First-principles data

Formula & Space group & System & Method & Remark & E$_{f}$ [eV per atom] & measured \\
\hline
Li2Mg2NP & R3m & - & PBE+D3(BJ) & doubtful: it includes the strain energy of another functional's geometry & -0.7 & - \\
SiSe$_{2}$ & No. 205 & - & PET-OMat-S (machine-learned potential) & doubtful: it includes the strain energy of another functional's geometry & 0.0 & SiSe2 (Ibam): formation enthalpy -180 kJ/mol, or -0.61 eV/atom (298 K, thermochemical tables) \\
ordered In$_{0.25}$Ga$_{0.75}$Sb & No. 121 & I$\bar{4}$2m ordering & r2SCAN & - & -0.2 & - \\
SnAgNa & No. 194 & - & RPBE & doubtful: it includes the strain energy of another functional's geometry & -0.1 & - \\
wurtzite ZnS & P63mc & started as wurtzite & PBE & - & -0.8 & ZnS (F-43m): formation enthalpy -1.07 eV/atom (298 K, thermochemical tables) \\
SnCu$_{2}$Ag & No. 187 & - & r2SCAN & doubtful: it includes the strain energy of another functional's geometry & 0.3 & - \\
Pt$_{2}$CsS$_{3}$ & No. 166 & - & AM05 & doubtful: it includes the strain energy of another functional's geometry & -0.7 & - \\
spinel ZnIn2O4 & Fd-3m & - & PBEsol & doubtful: it includes the strain energy of another functional's geometry & -1.6 & - \\
4H-SiC & - & initially P63mc, polymorph 2 & PET-OMat-S (machine-learned potential) & doubtful: it includes the strain energy of another functional's geometry & -0.3 & formation enthalpy -66.6 kJ/mol (4H) \\
BaCaRu₂O₆ & I4̄2m, No. 121 & - & optB88-vdW & - & -2.2 & - \\
SrNa$_{4}$Se$_{2}$F$_{2}$ & No. 123 & - & PBEsol+D3(BJ) & doubtful: it includes the strain energy of another functional's geometry & -1.7 & - \\
NbMoN2 & P63/mmc & - & PBE & doubtful: it includes the strain energy of another functional's geometry & -0.7 & - \\
HgZnMgTe$_{3}$ & No. 21 & - & PET-MAD-S 1.6 (machine-learned potential) & - & -0.6 & - \\
RuMo & No. 187 & - & PBE & - & 0.1 & - \\
orthorhombic IrSi & - & - & r2SCAN & doubtful: it includes the strain energy of another functional's geometry & -0.7 & formation enthalpy -0.661 eV/atom (298 K) \\
anatase-type ZrO2 & I41/amd & - & PBEsol & - & -3.5 & ZrO2 (phase not stated): formation enthalpy -1101.3 kJ/mol, or -3.8047 eV/atom (298 K) \\